Computed values

Within HSE06, a Bi_Fe^{0} center in BiFe2Ba3O9 in P-3m1 (30 atoms per supercell) is found to have a DOS within ~0.4 eV of EF of 0.054 states/eV per atom, an electron spin polarization in an energy window around EF of -3.48 %, a total magnetization of the cell of 13.24 μ_B and a max. atomic spin moment ms of 4.103 μ_B.
Within HSE06, a neutral H vacancy (site 2 of 2) in CsH4AlO2F4 in C2/c (24-atom cell) (remark: doubtful: differences from other cells or methods may come from unequal k-meshes, smearings or other settings) is found to have a max. atomic spin moment ms of 0.430 μ_B.
The (100) facet of In5Ti2Zr in I4/mmm (6.4 Å thin film) was studied in r2SCAN, where its specific surface energy equals 1.27 J/m2.
Within r2SCAN+rVV10, Pb substituting for As (next to 2 Si) in Ba3Si2As4 in C2/c (1 in 16) is found to have a total magnetization of the cell of 1 μ_B and a max. atomic spin moment ms of 0.218 μ_B.
BiSn2Cu3 in P6_3/mmc was studied in r2SCAN+SOC, where its DOS within ~0.4 eV of EF equals 0.390 states/eV per atom.
A S_C^{0} center in Zr3C2S in P6_3/mmc (48-atom supercell, referenced to the pure elements) was studied in HSE06 (remark: doubtful: it includes the strain energy of another functional's geometry), where its defect formation energy equals 0.00 eV.
Within PBEsol, AlCu3Nb2 in P6_3/mmc is found to have a DOS within ~0.4 eV of EF of 1.107 states/eV per atom, an electron spin polarization in an energy window around EF of -11.66 % and a max. atomic spin moment ms of 0.278 μ_B.
Within r2SCAN, Sc4AsBi3 in Cmmm is found to have an a-axis length of 8.347 Å, a lattice constant b of 11.76 Å and a unit-cell edge length c of 4.140 Å.
Within PBEsol, the (100) facet of ordered Mg0.5Zn0.5O in Pmmn (7.5 Å thin film) is found to have a calculated min. direct gap of 0.596 eV. When Mg0.5Zn0.5O (alloy, P63mc) is measured, the band gap is 4.5 eV (film).
Within r2SCAN, a Nb_La center in orthorhombic lanthanum tantalate (1/4 substitution) is found to have a total magnetization of the cell of 1.915 μ_B and a max. atomic spin moment ms of 1.010 μ_B.
Within HSE06, Sr substituting for Ba in Ba6HfO8 in Fm-3m (1 in 12) is found to have a calculated maximum gap around the Fermi energy of 3.781 eV and a calculated energy gap between occupied and unoccupied states of 3.781 eV.
Within LDA, CoNa3O2 in P4_2/mnm (remark: doubtful: it includes the strain energy of another functional's geometry) is found to have a formation enthalpy of -1.16 eV atom⁻¹.
A Mn_Ru center in ruthenium oxide (RuO2) in P4_2/mnm (1/8 substitution) was studied in WC (remark: doubtful), where its total magnetization of the cell equals 1.635 μ_B.
A neutral Ga vacancy (next to 3 Ga, 2 Pt and 4 Zr) in ZrPtGa2 in Pnma (32-atom cell) was studied in HSE06, where its DOS within ~0.4 eV of EF equals 0.270 states/eV per atom.
Within PBEsol, a neutral O vacancy in calcite-type FeBO3 in R-3c (40-atom cell) is found to have a total magnetization of the cell of 0.009 μ_B.
CuAg3Hg2Si2Se4Te4 in C2 was studied in HSE06, where its calculated electronic band gap equals 1.22 eV.
A neutral Fe-on-Pd antisite in FeCo2PdNi4 in P-4m2 (32-atom cell) was studied in r2SCAN, where its mean outward relaxation of the nearest neighbours around the defect equals -0.033 Å and its maximum host-atom displacement Δr_max equals 0.045 Å.
Within LDA, a Sn_In^{0} center (site 2 of 7) in Sn2In7Ag3 in P3m1 (36-atom supercell, referenced to the pure elements) (remark: doubtful: it includes the strain energy of another functional's geometry) is found to have a defect formation energy of 0.16 eV.
Within PBEsol, GaMg2Ag2Y2 in Cm is found to have a volume of 21.3 Å³ per atom.
The (001) facet of BiIn2Te in Cmcm (6.1 Å thin film) was studied in HSE06, where its E_vac − EF equals 4.59 eV.
Within r2SCAN+SOC, a V_Al^{0} center in Al3RhIr2Zr3 in P31m (27-atom supercell, referenced to the pure elements) (remark: doubtful: it includes the strain energy of another functional's geometry) is found to have a defect formation energy of 2.78 eV.
Within HSE06, a Cl_Te center (next to 2 Pb and 4 Sn) in Sn3PbTe4 in Cmmm (1/16 substitution) is found to have an energy of substitution of 0.02 eV.
The (100) facet of Mo2WTa in Immm (11.1 Å thin film) was studied in LDA, where its DOS within ~0.2 eV of EF equals 0.855 states/eV per atom.
Within HSE06, a V_Ti^{0} center in TiAl2PbO6 in C2/c (40 atoms per supercell) is found to have a mean outward relaxation of the nearest neighbours around the defect of 0.456 Å and a maximum host-atom displacement Δr_max of 1.111 Å.
Within r2SCAN, a V_P^{0} center (site 1 of 2) in Ga6N3P2As in Pm (24-atom supercell, referenced to the pure elements) is found to have a defect formation energy of 2.69 eV.
Within r2SCAN, an As_Pd center in pyrite-type palladium pernitride (with 6.25% arsenic) is found to have an a-axis length of 4.987 Å and a volume change per atom of -4.004 %.
Ba substituting for Sr in infinite-layer SrCuO2 in P4/mmm (1 in 8) was studied in AM05, where its DOS within ~0.4 eV of EF equals 0.286 states/eV per atom.
Within SevenNet-0 (machine-learned potential), InRhMg2 in Cmcm is found to have a formation enthalpy of -0.36 eV atom⁻¹.
The (11-20) surface of Zr6AlO in R-3 (4.2 Å film) was studied in HSE06, where its E_vac − EF equals 3.53 eV.
A Sn_Cu center in orthorhombic copper germanate (1/6 substitution) was studied in rVV10 (remark: not the ground state), where its energy of substitution equals -1.02 eV.
A P_Sb center (site 1 of 5) in Ga5InAsSb5 in P3m1 (1/20 substitution) was studied in PBEsol, where its energy of substitution equals -0.21 eV.
Within r2SCAN+SOC, the (100) facet of PtRh2 in Pnma (10.8 Å thin film) is found to have an E_vac − EF of 4.69 eV.